Calculated properties

Q: What does HSE06 give for tetragonal Os2TaMg in P4/mmm, #123?
A: The ΘD (elastic) is 350.8 K.

Task: estimate the PET-MAD-S 1.6 (machine-learned potential) result for monoclinic Sc5SiSeS3 in Cm, #8.
Answer: ΘD (elastic) 497.0 K

Task: estimate the PET-MAD-S 1.6 (machine-learned potential) result for BaSrAu2Sn2 in Imm2.
Answer: ΘD (elastic) 180.0 K

Task: estimate the PBEsol result for ZnCdO2 in Cm.
Answer: ΘD (elastic) 284.9 K

Task: estimate the PBEsol result for tetragonal ordered Ta0.5Nb0.5Mo in P4/mmm, #123.
Answer: ΘD (elastic) 358.5 K

Task: estimate the PBEsol result for monoclinic VNb4C5 in C2/m, #12.
Answer: ΘD (elastic) 792.1 K

Q: What does PBEsol give for ZrMo3C2N2 in C2/m?
A: The ΘD (elastic) is 719.8 K.

Task: estimate the PBEsol result for WC-type NbN in P-6m2 (remark: doubtful: it relaxed to a cell whose proportions differ from the given one's by over 8%).
Answer: ΘD (elastic) 783.4 K
Measurements on NbN (hexagonal epsilon-NbN, P63/mmc) find a Debye temperature of 738 K (ceramic, 300 K, from elastic constants, ultrasonic interferometry).

Task: estimate the PET-OMat-S (machine-learned potential) result for orthorhombic Ni3FeB2 in Fmm2, #42.
Answer: ΘD (elastic) 564.6 K

Q: What does PBEsol give for BaCrO4 in Cmcm?
A: The ΘD (elastic) is 252.4 K.

Q: What does r2SCAN give for orthorhombic Au3RuLa4 in Pmm2, #25?
A: The ΘD (elastic) is 161.8 K.

Q: What does PBEsol give for trigonal SnAlBaH in P3m1, #156?
A: The ΘD (elastic) is 296.9 K.

Q: What does PBEsol give for orthorhombic Ni2Co3Fe3 in Fmmm, #69?
A: The ΘD (elastic) is 499.3 K.

Q: What does r2SCAN give for monoclinic AlSr2GeP in P21/m, #11?
A: The ΘD (elastic) is 275.0 K.

Task: estimate the PET-OMat-S (machine-learned potential) result for monoclinic Ni2Hf3Ge4 in C2/m, #12.
Answer: ΘD (elastic) 277.9 K

Q: What does r2SCAN give for monoclinic SnY4SbS2 in P2/m, #10?
A: The ΘD (elastic) is 319.3 K.

Task: estimate the PBEsol result for monoclinic ZrSe2 in C2/m, #12.
Answer: ΘD (elastic) 314.4 K

Q: What does r2SCAN give for NbPtAg4 in P2/m?
A: The ΘD (elastic) is 178.8 K.

Task: estimate the r2SCAN result for Ba4CuAu2 in C2/m.
Answer: ΘD (elastic) 124.5 K

Task: estimate the SevenNet-0 (machine-learned potential) result for orthorhombic PdTiHf in Pnma, #62.
Answer: ΘD (elastic) 121.8 K

Q: What does EAM (force field) give for triclinic PtPdCo2 in P-1, #2?
A: The ΘD (elastic) is 279.0 K.

Q: What does PBEsol give for orthorhombic In5Rh6La in Cmmm, #65?
A: The ΘD (elastic) is 274.9 K.

Q: What does SevenNet-0 (machine-learned potential) give for Nb2CoIrPb2 in P-4m2?
A: The ΘD (elastic) is 160.5 K.

Task: estimate the PBEsol result for SnGeSe4 in P-42c.
Answer: ΘD (elastic) 146.4 K

Task: estimate the PET-MAD-S 1.6 (machine-learned potential) result for monoclinic InAu4Cu4 in Cm, #8.
Answer: ΘD (elastic) 186.0 K

Q: What does r2SCAN give for orthorhombic Cu3RuLa4 in Pmm2, #25?
A: The ΘD (elastic) is 163.4 K.

Q: What does MACE-MPA-0 (machine-learned potential) give for tetragonal Al8Co4Rh3Ir in P4/mmm, #123?
A: The ΘD (elastic) is 530.2 K.

Task: estimate the PET-OMat-S+D3(BJ) (machine-learned potential) result for triclinic InCuTeS in P1, #1.
Answer: ΘD (elastic) 215.1 K

Task: estimate the PBEsol result for WRu2Zn in P4/mmm.
Answer: ΘD (elastic) 366.8 K

Q: What does PBEsol give for hexagonal SnNi2Sb in P-6m2, #187?
A: The ΘD (elastic) is 334.6 K.

Task: estimate the PBEsol result for triclinic Al5Ag4 in P-1, #2.
Answer: ΘD (elastic) 295.0 K

Task: estimate the PBEsol result for Li2RaSiS4 in I-42m.
Answer: ΘD (elastic) 279.8 K